r²SCAN gives Tl2MgO4 [P4122] a volume of 14 Å3/atom. r2SCAN+rVV10 predicts that Zn8(ClO4)(NO3)15 [R3] has a calculated E_g of 3.7 eV. r²SCAN predicts that Bi3CuZr5 [P6_3/mcm] has a magnetization M of 0.0 μ_B/atom. r²SCAN predicts that BiF2ORb [P4/nmm] has a mass density of 6.67 g/cc and a cohesion energy of 3.81 eV per atom. r²SCAN predicts that BaSrS4 [P4/nbm] has a calculated E_g of 1.7 eV. r²SCAN gives RhIrBe2 [I4/mmm] an E_f of -0.6 eV per atom. r²SCAN gives spinel Cu2GeO4 [I41/amd] an E_f of -1.2 eV per atom. HSEsol gives K4Ac7Cl25 [Pm] a calculated E_g of 5.8 eV. r²SCAN predicts that ErS2 [I4/mcm] (remark: 4f moments left out; the magnetic order is undecided) has a magnetization M of 0.1 μ_B/atom. PBE gives ilmenite-type CaO3Pb an E_f of -1.8 eV per atom. PBE gives CuNbS2 [P6_3mc] a volume of 17 Å3/atom. HSE06 gives TlBa2NbO6 [Amm2] a volume of 15 Å3/atom. the learned potential PET-OMATPES, at its own relaxed structure and not DFT's predicts that CCr2Mg2Si2 [I4/mmm] has a volume V after geometry optimisation with a machine-learned force field of 14.73 Å3/atom, a MLIP formation energy (MLIP-relaxed structures) of -0.133 eV per atom and a machine-learned force field energy above the hull of competing phases at MLFF-optimised geometries of 112 meV atom⁻¹. r2SCAN+U gives FeLiNi2O4 [Pmm2] a volume of 9 Å3/atom. In the lab, CrKP2S7 (C2) shows a volume of 23.16 Å³/atom (diffraction). PBE gives CrKP2S7 [C2] a volume of 25 Å3/atom. r2SCAN+rVV10 predicts that K4S7Sb2 [Fmm2] has a magnetization M of 0.0 μ_B/atom.